Formula  Space group  System  Method  Atomic volume [A^3/atom]  expt.
SrPdP  I4_1md  -1.5% uniaxial strain along [100]  HSE12  21.4  -
Y2Sc2SeS3  Pm  -  DFT-PBEsol  19.6  -
Ag2ZnPbS4  I-4  -1.5% biaxial strain in the (001) plane  DFT-HSE06  23.7  -
CdGa2PbAs4  I-42m  -  PBE0-1/3  25.7  -
BaSrAg2S2Se  Cm  at 3 GPa  PET-OMat-S+D3(BJ) (machine-learned potential)  24.9  -
rock-salt SrO  -  -  DFT-r2SCAN  17.2  volume = 17.18 Å³/atom (diffraction)
ZnLa2VO6  R-3  -  DFT-r2SCAN  12.0  -
Ta2W2CN3  Pm  -  DFT-r2SCAN  10.5  -
Al4PAs2Sb  R3m  -  DFT-r2SCAN  23.8  -
Pb6SSe5  C2/m  -  SCAN+rVV10  28.4  -
TaRu3Ge2  P4/mmm  +1.6% uniaxial strain along [001]  HSEsol  13.9  -
NiAu3In8  Pm-3m  -  PET-OMAD-S (machine-learned potential)  22.2  -
AlB2-type ScB2  P6/mmm  -  rVV10  10.1  volume = 10.08 Å³/atom (diffraction)
SrSnO3  Cmcm  -  N12  13.1  SrSnO3 (Pnma): volume = 13.13 Å³/atom (diffraction)
La4N2S2Se  C2/m  -  DFT-HSE06  25.8  -
stannite Cu2HgSiTe4  I-42m  -  DFT-PBEsol  27.3  -